First-principles data

Mg₂BaSbAs in C2/m
functional: DFT (PBEsol)
effective mass of electrons: 0.35 m_e

InScY₂N₄ in R3̄m
functional: DFT (PBEsol)
effective mass of electrons: 0.39 m_e

SnPbMgSe₃ in P3m1
functional: BLYP
remark: doubtful
effective mass of electrons: 0.28 m_e

rock salt rubidium iodide in Fm3̄m, at 4 GPa
functional: DFT (PBEsol)
effective mass of electrons: 0.48 m_e
lab value: RbI (Fm-3m) at ambient pressure: electron mass 0.72 m_e (polaron mass, cyclotron resonance)

AlGaN₂ in R3m, +1.6% biaxial (0001) strain at constant perpendicular cell length
functional: DFT (PBE)
effective mass of electrons: 0.21 m_e

GaBPSb in P3m1
functional: DFT (PBE)
effective mass of electrons: 0.42 m_e

Sr₄Se₃S in Pm3̄m
functional: DFT (PBEsol)
effective mass of electrons: 0.37 m_e

zinc-blende ZnSe in F-43m, +1.5% biaxial strain in the (001) plane
functional: AM05
effective mass of electrons: 0.10 m_e
lab value: unstrained ZnSe (F-43m): electron mass 0.16 m_e (zone-centre band edge, estimated for 0 K)

bromellite (beryllium oxide)
functional: DFT (PBEsol)
effective mass of electrons: 0.59 m_e

RhNaTl₂F₆ in Fm3̄m
functional: SCAN
effective mass of electrons: 0.91 m_e

B₃NP₂ in Imm2
functional: DFT (PBE)
effective mass of electrons: 0.38 m_e

zinc-blende AlP in F-43m, +1% biaxial strain in the (001) plane, other dimensions held
functional: PBE+D3
remark: doubtful: the result may have an error that comes from the set-up or the analysis
effective mass of electrons: 0.34 m_e

rock salt strontium sulfide, +1.5% biaxial (001) strain at constant perpendicular cell length
functional: DFT (PBE)
remark: doubtful
effective mass of electrons: 0.42 m_e

CuAu-ordered GaInP₂, -1% biaxial strain parallel to (001)
functional: AM05
effective mass of electrons: 0.09 m_e
lab value: GaInP2 (alloy, F-43m): electron mass 0.092 m_e (film, optically detected cyclotron resonance)

Al₃AsSb₂ in P3m1, ε_[0001] = -1.5%, uniaxial
functional: WC
effective mass of electrons: 0.11 m_e

wurtzite aluminum nitride in P6₃mc, +1% biaxial strain parallel to (0001)
functional: DFT (PBEsol)
effective mass of electrons: 0.29 m_e

BeCdZnTe3 in P3m1
functional: DFT (LDA)
effective mass of electrons: 0.11 m_e

HgMgS₂ in P4̄m2
functional: GLLB-SC
effective mass of electrons: 0.21 m_e

MgGeO₂ in R3̄m, lattice fixed to that of MgGeN₂
functional: DFT (PBE)
effective mass of electrons: 0.49 m_e

lead bromochloride in P4/nmm
functional: DFT (r2SCAN)
effective mass of electrons: 0.54 m_e

cubic cadmium telluride, +1.5% biaxial (001) strain at constant perpendicular cell length
functional: PBE+D3(BJ)
effective mass of electrons: 0.06 m_e
lab value: unstrained CdTe (zincblende, F-43m): electron mass 0.11 m_e (300 K)

zinc blende gallium phosphide, -2.25% biaxial strain parallel to (001)
functional: PBE+D3(BJ)
effective mass of electrons: 0.32 m_e
lab value: GaP (F-43m): electron mass 0.334 m_e (n-type, cyclotron mass, B along [110], pulsed-field cyclotron resonance)

SrGaSiH in P3m1
functional: LAK
effective mass of electrons: 0.29 m_e

In2ScN3 in P-3m1
functional: DFT (PBEsol)
effective mass of electrons: 0.16 m_e